First-principles data

GFN1-xTB (tight binding) predicts that ordered AlP0.5As0.5 (R3m) has a Voigt–Reuss–Hill shear modulus of 33.57 GPa, a Hill-averaged Young's modulus of 86.61 GPa, an elastic stiffness c11 of 122.1 GPa, an elastic stiffness c12 of 47.34 GPa, an elastic stiffness c13 of 37.98 GPa and an elastic stiffness c33 of 127.5 GPa.
PBE+SOC predicts that BiHg2Br (P3m1) has a density of states within about 0.2 eV of the Fermi energy of 0.442 states/eV per atom and a mean Fermi speed of 3.919 10⁵ m/s.
PET-OMAD-S (machine-learned potential) predicts that ordered Sr0.5Ca0.5F2 (R-3m) (biaxial ε_∥ = +3%, (0001) plane) has a softest optical mode frequency at q = 0 (negative if unstable) of 110.2 1/cm.
GGA-PBE gives cubic perovskite RbPbCl3 (Pm-3m) a mean atomic volume of 37.1 Å3/atom.
GGA-PBEsol predicts that MnSnSr2O6 (P-3m1) (remark: not the ground state; doubtful) has an effective mass of electrons of 1.32 m0.
GGA-PBEsol predicts that Ga2InAs3 (Imm2) (biaxial ε_∥ = +0.5%, (010) plane) has a mean atomic volume of 24.6 Å3/atom.
GGA-PBEsol predicts that a freestanding sheet of SnTa2S6 has an electron work function of 5.53 eV.
GFN1-xTB (tight binding) predicts that ordered Sn0.2Si0.8 (Cm) (under biaxial strain of +2.4% in the (001) plane, other dimensions fixed) has a strain energy E_s of 13.31 meV/atom and an average in-plane stress (tensile positive) of 3.450 GPa.
PET-OMAD-S (machine-learned potential) predicts that ordered Ge0.5Si2.5C (Pmm2) (biaxial ε_∥ = +0.5%, (001) plane) has a mean atomic volume of 14.8 Å3/atom.
r²SCAN predicts that HfTiCN (Pm) has a lattice parameter a of 6.310 Å, a lattice parameter b of 4.419 Å, a unit cell dimension c of 7.042 Å, a mass per unit volume of 9.523 g/cm³, an avg. NN distance r_NN of 2.185 Å and a cell angle beta (conventional cell) of 116.3 °.
GGA-PBE gives TaWMo2 (P2/m) (+2% biaxial strain in the (001) plane) a lattice parameter a of 2.842 Å, a lattice parameter b of 4.595 Å, a unit cell dimension c of 5.232 Å, a mass per unit volume of 13.76 g/cm³, an avg. NN distance r_NN of 2.737 Å and a shortest center-to-vertex distance in the W coordination polyhedron of 2.738 Å.
r2SCAN+D3(BJ) predicts that Pt2TaS6 (C2/m) has a computed electronic band gap of 0.00 eV.
PBE0 gives Mo2WSi6 (C222) a computed electronic band gap of 1.10 eV.
PBE0 predicts that InGa3TeSe3 (P3m1) (-0.75% biaxial strain in the (0001) plane) has a computed smallest direct gap of 1.957 eV.
CHGNet 0.3.0 (machine-learned potential) gives zinc-blende ZnS a mean atomic volume of 20.2 Å3/atom. When it is measured, the volume is 19.78 Å³/atom (diffraction).
MACE-MPA-0+D3(BJ) (machine-learned potential) gives ZrSiS (P4/nmm) (biaxial ε_∥ = +2.4%, (001) plane) a mean atomic volume of 16.9 Å3/atom. Experiment gives unstrained ZrSiS (P4/nmm) a volume of 16.86 Å³/atom (diffraction).
GGA-PBEsol predicts that SnTi2 (P6_3/mmc) (biaxial ε_∥ = +1%, (0001) plane) has an ε_⊥ (normal to the (0001) plane) of -0.337 %.
GGA-PBEsol predicts that rock-salt SnSb (Fm-3m) (-0.5% uniaxial strain along [001]) has a mean atomic volume of 28.1 Å3/atom. In experiments on unstrained SnSb (Fm-3m), the volume is 28.79 Å³/atom (diffraction).
DFT-LDA gives NbTiN2 (P4/mmm) (biaxial ε_∥ = +1.6%, (110) plane) (remark: doubtful) a mean Fermi speed of 7.453 10⁵ m/s.
GGA-PBEsol predicts that NbTaC (P2/m) has a mean atomic volume of 13.7 Å3/atom.
PBE+D3 gives Al2CS (R3m) a reciprocal of the direction-averaged inverse hole effective mass of 0.479 m0.
HSE06@PBE gives AuLa4LiO8 (Cmmm) (+4.5% strain along the [001] axis, no transverse cell relaxation) a computed smallest direct gap of 3.344 eV.
SevenNet-l3i5 (machine-learned potential) gives cubic perovskite SnPbO3 (at a pressure of 5 GPa) a mean atomic volume of 13.6 Å3/atom. Measurements on SnPbO3 (Fd-3m) at ambient pressure find a volume of 15.39 Å³/atom (diffraction).
PBE+D3(BJ) predicts that ReMoW2S8 (P3m1) (+2.4% strain along the [11-20] axis, no transverse cell relaxation) has a density of states within about 0.4 eV of the Fermi energy of 0.258 states/eV per atom, a strain energy E_s of 5.236 meV/atom and a σ (uniaxial, tension positive) of 3.887 GPa.
GGA-PBE predicts that ordered CuCl0.8Br0.2 (I4/mmm) has a reciprocal of the direction-averaged inverse hole effective mass of 0.809 m0.
revPBE predicts that MoRuN2 (P-3m1) has a mean atomic volume of 10.1 Å3/atom.
HSE06@PBE gives PdBaF4 (I4/mcm) (biaxial ε_∥ = -2.25%, (110) plane) a computed smallest direct gap of 3.433 eV.
vdW-DF-cx gives VZrHf2S8 (P-3m1) a max. atomic spin moment m_s of 1.157 Bohr magnetons.
GGA-PBE predicts that HgMoTa2 (Fm-3m) (at a pressure of 8 GPa) has a mean atomic volume of 17.4 Å3/atom.
PBE0@PBE predicts that ZrSi2O6 (C222) has a computed smallest direct gap of 7.722 eV.
PBE+D3(BJ) gives ReWS2Se2 (P-6m2) a mean atomic volume of 18.7 Å3/atom.
r2SCAN+rVV10 predicts that Pt7IrSi8 (Pm) (biaxial ε_∥ = +3%, (100) plane) has a computed electronic band gap of 0.00 eV.